First-principles data

Q: What does HSE06 give for Cd2HgS2Te [Cm, no. 8] (at 2 GPa)?
A: The calculated lowest direct band-gap energy E_dir is 0.992 eV.

Task: estimate the LC-ωPBE result for As7BiTe12 [Pm, no. 6] (remark: doubtful).
Answer: calculated lowest direct band-gap energy E_dir 2.848 eV

Task: estimate the r²SCAN result for LuTaO4 [Cmc21] (+2% uniaxial strain along [001]).
Answer: calculated lowest direct band-gap energy E_dir 4.287 eV

Task: estimate the r²SCAN result for SiAs2O7 [P63/m] (on the lattice of SiP2O7).
Answer: calculated lowest direct band-gap energy E_dir 4.630 eV

Task: estimate the rev-vdW-DF2 result for Al4SiSnTe2 [I-4, no. 82] (+2% biaxial strain in the (001) plane).
Answer: calculated lowest direct band-gap energy E_dir 0.911 eV

Task: estimate the HSE06 result for HgLi2S2SnTe2 [C2, no. 5].
Answer: calculated lowest direct band-gap energy E_dir 1.890 eV

Q: What does sX-LDA give for O6Pb2ScTa [P4/mbm, no. 127] (-3% uniaxial strain along [100], other dimensions held)?
A: The calculated lowest direct band-gap energy E_dir is 2.308 eV.

Task: estimate the r2SCAN+D3(BJ) result for beta-O2Te (at 8 GPa) (remark: doubtful: it relaxed to a cell whose proportions differ from the given one's by over 8%).
Answer: calculated lowest direct band-gap energy E_dir 2.835 eV
Measurements on O2Te (Pbca) at ambient pressure find an optical gap of 3.7 eV (optical absorption).

Q: What does HSE06 give for MgO8P2Sn [C2/m, no. 12]?
A: The calculated lowest direct band-gap energy E_dir is 5.143 eV.

Task: estimate the r2SCAN+D3(BJ) result for Bi2Ge3O9 [P6_3/m, no. 176] (-1.2% biaxial strain in the (11-20) plane).
Answer: calculated lowest direct band-gap energy E_dir 3.599 eV

Q: What does DSH give for C6Cl4S6Os2 [C2/m] (at 2 GPa)?
A: The calculated lowest direct band-gap energy E_dir is 3.812 eV.

Task: estimate the HSE06+D3 result for C10H10Cl2HgN6O2 [P-1, no. 2] (at 1.5 GPa).
Answer: calculated lowest direct band-gap energy E_dir 3.476 eV

Q: What does GW (G0W0 from r2SCAN) give for BaBiCuS3 [P2_1/m, no. 11] (+0.75% uniaxial strain along [010])?
A: The calculated lowest direct band-gap energy E_dir is 1.458 eV.

Q: What does HSE12s give for chalcopyrite CdGeAs2 [I-42d] (at 0.5 GPa)?
A: The calculated lowest direct band-gap energy E_dir is 0.610 eV.
When CdGeAs2 (I-42d) at ambient pressure is measured, the band gap is 0.57 eV.

Task: estimate the DD-r2SCANH result for 21H-CSi (+1% biaxial strain in the (0001) plane).
Answer: calculated lowest direct band-gap energy E_dir 4.062 eV
When unstrained CSi (3C, F-43m) is measured, the smallest direct gap is 6.0 eV (298 K).

Q: What does HSE06 give for PbSe5Sr4 [I4/mmm, no. 139]?
A: The calculated lowest direct band-gap energy E_dir is 1.822 eV.

Task: estimate the HSE06 result for AlCuHgTe3 [Cm, no. 8].
Answer: calculated lowest direct band-gap energy E_dir 1.070 eV

Task: estimate the PBEsol result for NaAg2ScCl6 [R3].
Answer: calculated lowest direct band-gap energy E_dir 2.528 eV

Q: What does MS-PBEl give for STeTi [P3m1, no. 156] (on the lattice of HfSTe)?
A: The calculated lowest direct band-gap energy E_dir is 0.288 eV.

Task: estimate the r2SCAN0 result for Ga2TaSbO8 [Cmmm] (at 9 GPa).
Answer: calculated lowest direct band-gap energy E_dir 4.880 eV

Q: What does PBEsol give for AgAlInLiS4 [I-4, no. 82] (+1.5% shear strain between [001] and [100])?
A: The calculated lowest direct band-gap energy E_dir is 1.817 eV.

Q: What does HSE06 give for titanite-type CaGe2O5 [C2/c, no. 15] (at 4 GPa)?
A: The calculated lowest direct band-gap energy E_dir is 4.881 eV and the median optical transition energy is 12.33 eV.

Task: estimate the HSE06 result for Cs2I6Po [Fm-3m, no. 225].
Answer: calculated lowest direct band-gap energy E_dir 2.591 eV

Task: estimate the HSE12s result for cubic TiS2 [Fd-3m] (+3.38% shear strain between [001] and [110]).
Answer: calculated lowest direct band-gap energy E_dir 0.185 eV

Q: What does rev-vdW-DF2 give for CoBiS3 [C2/m] (remark: doubtful: the gap is so narrow that the bands may be crossed or inverted)?
A: The calculated lowest direct band-gap energy E_dir is 0.196 eV.

Q: What does WC give for Pb4STe3 [R-3m] (-3% biaxial strain in the (0001) plane) (remark: doubtful: the gap is so narrow that the bands may be crossed or inverted)?
A: The calculated lowest direct band-gap energy E_dir is 0.465 eV.

Task: estimate the HSE06 result for Hf2Li4SSe5 [Pm, no. 6].
Answer: calculated lowest direct band-gap energy E_dir 1.667 eV and median optical transition energy 5.804 eV

Task: estimate the r²SCAN result for HgMgS2 [Cm, no. 8] (+1% biaxial strain in the (001) plane).
Answer: calculated lowest direct band-gap energy E_dir 1.474 eV

Task: estimate the r2SCAN+rVV10 result for PbSe [Cmcm, no. 63] (on the lattice of PbS).
Answer: calculated lowest direct band-gap energy E_dir 0.983 eV
Measurements on unstrained PbSe (rocksalt, Fm-3m) find a smallest direct gap of 0.29 eV (300 K, direct).

Task: estimate the SG4 result for C4Se6 [P2_1/c, no. 14].
Answer: calculated lowest direct band-gap energy E_dir 1.103 eV

Task: estimate the evGW0@r2SCAN result for Na2Se4SnZn [I-42m, no. 121].
Answer: calculated lowest direct band-gap energy E_dir 3.230 eV

Task: estimate the HSE06+D3 result for C2H6Zn [P2_1/c, no. 14] (at 4 GPa).
Answer: calculated lowest direct band-gap energy E_dir 5.647 eV